Simulation summary

compound & space group & system & theory & remark & result & measured \\
\hline
PtCo4Ni3 & P3m1 & - & hybrid DFT (HSE06) & - & magnetization M 1.38 μB/atom & - \\
CdZnSSe & P6$_{3}$mc & - & DFT (PBEsol) & - & G$_{VRH}$ 21.77 GPa; modulus of elasticity (Hill average) 58.55 GPa; elastic constant C$_{11}$ 92.69 GPa; elastic constant C$_{12}$ 50.68 GPa; elastic constant C$_{13}$ 42.29 GPa & - \\
Ir3PtNi2 & P3m1 & - & hybrid DFT (HSE06) & doubtful: it includes the strain energy of another functional's geometry & formation energy from the elements -0.02 eV/atom & - \\
CsCl-type PdIn & - & (111)-plane biaxial strain: -3% & DFT (PBEsol) & - & V/N 16.7 Å³/atom & - \\
Ag$_{2}$MoBr$_{6}$ & R-3 & +0.5% uniaxial deformation along [11-20] & r²SCAN+rVV10 & - & V/N 27.0 Å³/atom & - \\
CoPtAl$_{6}$ & R3m & - & EAM (force field) & doubtful: it relaxed to a cell whose proportions differ from the given one's by over 8% & G$_{VRH}$ 33.41 GPa; modulus of elasticity (Hill average) 87.49 GPa; elastic constant C$_{11}$ 173.3 GPa; elastic constant C$_{12}$ 82.94 GPa; elastic constant C$_{13}$ 54.27 GPa; elastic constant C$_{33}$ 66.12 GPa & - \\
ScGeSbTe$_{4}$ & R3m & - & vdW-DF-C09 & - & formation energy from the elements -0.52 eV/atom & - \\
C$_{6}$H$_{14}$O$_{5}$ & C2 & at a pressure of 4.5 GPa & r²SCAN+D3(BJ) & - & unit-cell edge length a 10.32 angstrom; lattice parameter b 7.014 angstrom; lattice constant c 4.698 angstrom; ρ 1.710 g cm⁻³; average distance from each atom to its closest neighbor 1.049 angstrom; shortest bond length from H to its first coordination sphere 0.992 angstrom & C6H14O5 (C2): a = 10.675, b = 7.35, c = 5.197 Å (on the paper's own axes) \\
MgIn$_{2}$GeN$_{4}$ & Pmm2 & - & DFT (r2SCAN) & - & V/N 13.3 Å³/atom & - \\
BaSrCo$_{4}$O$_{8}$ & P-3 & -1.5% uniaxial deformation along [0001] & BLYP & - & magnetization M 0.00 μB/atom & - \\
CsCl-type CsBr & - & - & DFT (PBEsol) & - & electron effective mass m* 0.29 mₑ & - \\
In$_{6}$TaVO$_{8}$ & Pmm2 & +1.6% biaxial strain parallel to (001), zero out-of-plane strain & hybrid DFT (HSE06) & - & average distance from each atom to its closest neighbor 2.016 angstrom; shortest bond length from Ta to its first coordination sphere 1.842 angstrom; longest Ta–X distance (X = first-shell neighbor) 1.876 angstrom & - \\